We ran WC on Ag4H3F in I4/mmm and found that its calculated band-gap energy is 0.00 eV. We ran r2SCAN on Zn2CdTe3 in Cc ((001) in-plane biaxial strain of -1.5%) and found that its calculated band-gap energy is 1.55 eV. In the lab, PtTe2 (layered 1T, P-3m1) shows a band gap of 0.5 eV (monolayer, scanning tunneling spectroscopy). When 1T-PtTe2 (+0.5% uniaxial strain parallel to [11-20]) is calculated with HSE12+SOC, the calculated band-gap energy is 0.00 eV. Experiment gives unstrained RuGe (B20 cubic, P213) a band gap of 0.15 eV (ceramic, electrical resistivity). When B20 RuGe in P2_13 (ε = +1% along [110], all other strain components zero) is calculated with r2SCAN, the calculated band-gap energy is 0.16 eV. When B4P2AsSb in Pmm2 (under 5 GPa pressure) is calculated with r2SCAN, the calculated band-gap energy is 0.77 eV. When KTlIn2Cl4 in P2/m is calculated with GW (G₀W₀@HSE06), the calculated band-gap energy is 3.53 eV. We ran DD-PBE0 on GaAlSb2 in Pmn21 and found that its calculated band-gap energy is 0.88 eV. When CdSrCs2Cl6 in Fm-3m is calculated with HSE06, the calculated band-gap energy is 5.63 eV. We ran HSE12 on WHf3O8 in Immm (at the lattice parameters of Ir3WO8) (remark: doubtful) and found that its calculated band-gap energy is 1.07 eV. We ran M06-SX on CdMgSSe in P3m1 (under 2 GPa pressure) and found that its calculated band-gap energy is 2.41 eV. We ran LDA on GaAlIn2S4 in Cm and found that its calculated band-gap energy is 0.70 eV. When AlVO4 in P2/c (at 3 GPa) is calculated with HSE06, the calculated band-gap energy is 2.82 eV.